Simulation summary

According to TASK, monoclinic C₂GeSn (Cm, monoclinic) (-0.5% biaxial strain in the (001) plane) has an electron effective mass of 0.18 electron masses. According to DFT (PBEsol), Pd5AgSn2 (Amm2) (at 5 GPa) has a density of states within about 0.2 eV of the Fermi level of 0.361 states/eV per atom. According to PBE+U, monoclinic FeNa₂O₈S₂ (C2/c, monoclinic) has a formation energy of -2.05 eV per atom. At the DFT (PBEsol) level, GaAl2P3 (P3m1) shows a volume of 20.4 Å³ per atom. According to r2SCAN meta-GGA, tetragonal lead orthosilicate (I4/mmm, tetragonal) has an electron effective mass of 0.34 electron masses. According to GW (G0W0@PBE), cubic AlN₄Sc₃ (P4̄3m, cubic) (-0.75% uniaxial strain along [110]) has a computed band gap of 3.49 eV. According to WC, orthorhombic O₆PbRu₂Sr (Imm2, orthorhombic) has a computed band gap of 0.00 eV. According to DFT (PBE), rhombohedral Ga₂InN₅Sc₂ (R3̄m, rhombohedral) (+0.75% biaxial strain in the (0001) plane) has an energy relative to the unstrained cell of 1.674 meV/atom and a mean in-plane stress, positive in tension of 3.295 GPa. According to DFT (PBEsol), cubic CuPt₇ (Fm3̄m, cubic) has a formation energy of -0.07 eV per atom. At the vdW-DF-C09 level, hexagonal InSnSr (P6₃/mmc, hexagonal) shows a shear modulus (Hill average) of 21.72 GPa, a Young's modulus (Hill average) of 54.56 GPa, an elastic constant C11 of 72.59 GPa, an elastic constant C12 of 36.33 GPa, an elastic constant C13 of 23.50 GPa and an elastic constant C33 of 42.33 GPa. At the DFT (PBE) level, trigonal GaIn₅N₆ (P3m1, trigonal) (remark: doubtful: it includes the strain energy of another functional's geometry) shows a formation energy of -0.06 eV per atom. At the PET-MAD-S 1.6 (machine-learned potential) level, Ge3Si (P-4m2) (-3% biaxial strain in the (100) plane, other dimensions held) (remark: without LO-TO splitting) shows a highest zone-center phonon of 427 cm⁻¹. At the DFT (PBE) level, trigonal AlAu₄Ga₃O₈ (P3̄m1, trigonal) shows a volume of 12.3 Å³ per atom. According to SCAN, rhombohedral Au₃SSe₃Ta (R3m, rhombohedral) (remark: doubtful: it includes the strain energy of another functional's geometry) has a formation energy of -0.35 eV per atom. According to HSE06@PBE, an isolated sheet of germanium selenide has an electron affinity of 3.14 eV. According to DFT (PBE), an isolated sheet of HfSe₂Te₂Zr (+6% uniaxial strain along a shortest lattice vector) has an electron affinity of 5.00 eV. At the r2SCAN meta-GGA level, orthorhombic F₆KMgV (Imma, orthorhombic) shows a magnetic moment of 0.22 μB per atom. According to rev-vdW-DF2, monoclinic AlB₅N₆ (Cm, monoclinic) has a volume of 8.7 Å³ per atom. At the DFT (PBE) level, KScHf2O6 (Amm2) shows a density of 6.370 g/cm³, a mean distance to the nearest neighbour of 2.095 Å, a lattice constant a of 8.200 Å, a lattice constant b of 5.704 Å, a lattice constant c of 5.986 Å and a mean distance from the Sc site to its first shell of neighbours of 1.960 Å. According to HSE06 hybrid DFT, In5GaP6 (Pm) has a computed band gap of 1.33 eV. At the DFT (PBE) level, monoclinic Al₈Ni₂PtRu (C2, monoclinic) (+1.12% shear strain between [010] and [100]) shows a mean distance to the nearest neighbour of 2.531 Å, a shortest distance from Ru to its first shell of neighbours of 2.517 Å and a longest distance from Ru to its first shell of neighbours of 2.610 Å. At the DFT (PBE) level, tetragonal TaW₂ (I4/mmm, tetragonal) (on the lattice of TaNi2) shows a resistivity times mean free path, ρλ (in the basal plane) of 6.323 10⁻¹⁶ Ω m² and a resistivity times mean free path, ρλ (along c) of 5.964 10⁻¹⁶ Ω m². At the DFT-LDA level, CsCaH3 (Pm-3m) (+1% biaxial strain in the (111) plane) shows a static dielectric constant of 9.8. According to DFT (PBE), GaTaC2 (R3m) has a formation energy of 0.27 eV per atom. According to AM05, trigonal lanthanum lutetium oxide (P3m1, trigonal) (+1.6% uniaxial strain along [0001]) has an energy relative to the unstrained cell of 1.188 meV/atom and a uniaxial stress, positive in tension of 1.739 GPa. According to DFT (PBEsol), trigonal AlIn₂Sb₃ (P3m1, trigonal) (remark: doubtful: the gap is so narrow that the bands may be crossed or inverted) has a computed smallest direct gap of 0.117 eV. According to DFT-LDA, tetragonal Ba₂O₆SnZr (P4/mmm, tetragonal) (remark: doubtful: it includes the strain energy of another functional's geometry) has a formation energy of -3.12 eV per atom. According to DFT (PBEsol), orthorhombic HfO₈Ti₂W (C222, orthorhombic) (+3% biaxial strain in the (001) plane) has a density of states within about 0.4 eV of the Fermi level of 0.491 states/eV per atom, a spin polarisation near the Fermi level of 54.19 %, a largest spin moment on one atom of 0.553 μB, an energy relative to the unstrained cell of 10.35 meV/atom and a mean in-plane stress, positive in tension of 4.579 GPa. At the DFT (PBE) level, triclinic B₂Hg₂O₅ (P1̄, triclinic) (remark: doubtful) shows a hole mass (harmonic mean over directions) of 3.424 m_e. According to HSE06@PBE, rhombohedral LaO₆SbZn₂ (R3̄, rhombohedral) has a computed band gap of 4.57 eV. At the DFT (PBEsol) level, Ru2NiSi6 (Immm) shows a density of 5.673 g/cm³, a mean distance to the nearest neighbour of 2.328 Å, a lattice constant a of 3.808 Å, a lattice constant b of 5.992 Å, a lattice constant c of 11.02 Å and a mean distance from the Ru site to its 8 nearest neighbours of 2.456 Å. According to DFT (PBE), hexagonal Fe₆Ge₆Ti (P6/mmm, hexagonal) has a volume of 13.5 Å³ per atom. In the lab, Fe6Ge6Ti (P6/mmm) shows a volume of 13.37 Å³/atom (diffraction).